Simulation summary

KCaSb (Pnma) was studied in r²SCAN, where its electronic part of the relative permittivity at the r²SCAN level equals 6.01.

Within r²SCAN, KCuS (Pnma) is found to have an electronic part of the relative permittivity at the r²SCAN level of 3.69.

WMo2Se6 (P-62m) was studied in r²SCAN, where its electronic part of the relative permittivity at the r²SCAN level equals 10.82.

Within r²SCAN, yttrium monoaluminate perovskite is found to have an electronic part of the relative permittivity at the r²SCAN level of 3.84. In experiments on it, the electronic permittivity is 3.7 (orthorhombic distorted perovskite (Pbnm), single crystal, along c, 300 K, spectroscopic ellipsometry).

Within r²SCAN, magnesium aluminium hydride (MgAl2H8) (P2) is found to have an electronic part of the relative permittivity at the r²SCAN level of 3.96.

Cs2KBiBr6 (I4/m) was studied in r²SCAN, where its electronic part of the relative permittivity at the r²SCAN level equals 3.13.

Within r²SCAN, potassium cuprate(III) (KCuO2) (Cmcm) is found to have an electronic part of the relative permittivity at the r²SCAN level of 3.67.

Within r²SCAN, Na2CdSe2 (Pnma) is found to have an electronic part of the relative permittivity at the r²SCAN level of 5.12.

Within r²SCAN, KHgCl3 (P4/mmm) is found to have an electronic part of the relative permittivity at the r²SCAN level of 3.58.

Na2LiScO2(N3)2 (C2/m) was studied in r²SCAN, where its electronic part of the relative permittivity at the r²SCAN level equals 2.94.

Within r²SCAN, CsP3O8 (P1) is found to have an electronic part of the relative permittivity at the r²SCAN level of 2.25.

CuHgPS4 (Pna2_1) was studied in r²SCAN, where its electronic part of the relative permittivity at the r²SCAN level equals 7.64.